Calculated properties

| Compound | Symmetry | System | Method | Remark | Result | measured |
|---|---|---|---|---|---|---|
| rhombohedral Ti8C5 | R-3m | - | rev-vdW-DF2 | - | calculated band gap 0.00 eV | - |
| α-tin monoxide | P4/nmm | - | PBE+D3(BJ) | without LO-TO splitting | top zone-centre optical mode 452 cm⁻¹ | - |
| orthorhombic PbZrS3 | Pnma | -3.6% biaxial strain in the (010) plane, other dimensions held | PBE | - | directionally averaged hole effective mass (harmonic mean) 0.752 m0; strain-induced change in total energy 13.94 meV per atom; average of the two in-plane principal stresses (tension taken as positive) -2.714 GPa | - |
| CaCu5-type LaCo5 | - | - | LDA | - | total magnetic moment per atom 1.17 μB/atom | net moment = 1.41 μB/atom (at 4.2 K, by magnetisation measurements) |
| hexagonal Y2VN2O2 | P-6m2 | at 2.5 GPa | r2SCAN | - | density of states N(E) averaged over approximately EF ± 0.2 eV 0.362 states/eV per atom; DOS spin polarization near EF 91.19 %; largest on-site spin moment 0.940 Bohr magnetons | - |
| tetragonal Ag2InGaTe4 | I-4 | - | PBEsol | - | elastic stiffness c33 59.00 GPa; elastic stiffness c44 22.21 GPa; Poisson's ratio from the Hill-averaged bulk and shear moduli 0.345; aggregate compressional wave velocity VP 3.368 km/s; transverse wave speed cT in a polycrystalline solid 1.639 km/s; elastic Debye temperature θD 173.8 K | - |
| cubic CaTiO3 | Pm-3m | started as Cmmm | SevenNet-l3i5 (machine-learned potential) | - | energy per atom referenced to the Cmcm structure 51.94 meV per atom | - |
| trigonal K3Sb2Cl9 | P321 | +3% biaxial strain in the (0001) plane, other dimensions held | HSE06@PBE | - | calculated band gap 3.31 eV | - |
| 4H-ZnS | P63mc | - | HSE06 | - | calculated Eg (direct) 3.280 eV | band gap = 3.85 eV (4H) |
| trigonal CoCu | P-3m1 | - | PBEsol | doubtful: it includes the strain energy of another functional's geometry | formation energy 0.08 eV atom⁻¹ | - |
| tetragonal Cs2NiO2 | I4/mmm | -0.8% biaxial strain in the (001) plane | SevenNet-l3i5+D3(BJ) (machine-learned potential) | - | volume per atom 26.1 A^3/atom | - |
| tetragonal Ca2TiMoO6 | P4/mmm | - | PBEsol | - | mass density 4.557 g/cc; mean nearest-neighbor separation 2.070 angstrom; length of lattice vector a 3.860 angstrom; unit cell dimension c 7.824 angstrom; average distance from the Mo site to its 6 nearest neighbors 1.950 angstrom | - |
| cubic silver hexafluorosilicate | Fm-3m | - | PBEsol | - | Poisson's ratio from the Hill-averaged bulk and shear moduli 0.410; aggregate compressional wave velocity VP 3.241 km/s; transverse wave speed cT in a polycrystalline solid 1.268 km/s; elastic Debye temperature θD 185.2 K | - |
| trigonal TiNb4VN6 | P3m1 | - | PBEsol | - | volume per atom 10.0 A^3/atom | - |
| cubic barium stannate | Pm-3m | +0.5% uniaxial strain along [111] | CHGNet 0.3.0 (machine-learned potential) | - | volume per atom 14.7 A^3/atom | unstrained BaSnO3 (Pm-3m): volume = 13.87 Å³/atom (diffraction) |
| orthorhombic BAlNSb | Pmm2 | at 9 GPa | PBEsol | - | volume per atom 13.3 A^3/atom | - |
| cubic LuIn3 | Pm-3m | - | PW91 | - | compression modulus 55 GPa | - |
| orthorhombic AgMnO2 | Cmcm | +1% biaxial strain in the (001) plane | MACE-MPA-0 (machine-learned potential) | - | strain-induced change in total energy 1.562 meV per atom; average of the two in-plane principal stresses (tension taken as positive) 1.831 GPa | - |
| Na2CO3 | C2/m | -1.5% biaxial strain in the (001) plane | PBE | - | volume per atom 11.8 A^3/atom | unstrained Na2CO3 (C2/m): volume = 11.39 Å³/atom (110 K, diffraction) |
| orthorhombic Ge2Si | Imm2 | - | r2SCAN | without LO-TO splitting | top zone-centre optical mode 412 cm⁻¹ | - |
| PbTiO3 | Amm2 | - | B3LYP | - | calculated band gap 3.51 eV | - |
| tetragonal GePb3 | P-4m2 | - | PBE | - | volume per atom 38.5 A^3/atom | - |
| SiGe | I-4m2 | - | PET-OMat-S (machine-learned potential) | - | volume per atom 17.4 A^3/atom | - |
| GeSSe | - | 2D sheet | HSE06 | - | calculated Eg (direct) 1.427 eV | - |
| tetragonal Ba2LaTaO6 | P4/mmm | - | PBEsol | - | mass density 7.019 g/cc; mean nearest-neighbor separation 2.265 angstrom; length of lattice vector a 4.328 angstrom; unit cell dimension c 8.723 angstrom; average distance from the La site to its 6 nearest neighbors 2.261 angstrom | - |
| orthorhombic barium metaplumbate | - | - | GLLB-SC | doubtful: the differences between the cells may be largely numerical noise or rounding | CBM effective mass 0.41 m0 | - |
| monoclinic ordered Ge0.5Si0.5O2 | P2/c | +1% biaxial strain in the (001) plane | PBE | - | length of lattice vector a 4.295 angstrom; lattice constant b 5.301 angstrom; unit cell dimension c 4.646 angstrom; mass density 5.173 g/cc; mean nearest-neighbor separation 1.805 angstrom; minimum first-shell distance around Ge 1.876 angstrom | - |
| tetragonal barium iron niobate | P4/mmm | P4/mmm order with 33% unlike pairs | PBEsol | not the ground state | density of states N(E) averaged over approximately EF ± 0.4 eV 0.230 states/eV per atom; DOS spin polarization near EF -36.63 %; largest on-site spin moment 3.311 Bohr magnetons | - |
| monoclinic PtCo3Ge2Si2 | Pm | at 12 GPa | rev-vdW-DF2 | - | volume per atom 12.6 A^3/atom | - |
| tetragonal PbLaAlO4 | I4mm | - | PBE | - | CBM effective mass 0.56 m0 | - |
| monoclinic Ga2Al2SnO8 | C2/m | -1% biaxial strain in the (100) plane | r2SCAN | - | length of lattice vector a 12.04 angstrom; lattice constant b 3.024 angstrom; unit cell dimension c 9.372 angstrom; mass density 5.093 g/cc; mean nearest-neighbor separation 1.832 angstrom; minimum first-shell distance around Ga 1.915 angstrom | - |
| hexagonal TiRh | P-6m2 | on the lattice of TiCo | PBE | - | density of states N(E) averaged over approximately EF ± 0.2 eV 1.084 states/eV per atom; average Fermi velocity 3.082 10⁵ m/s | - |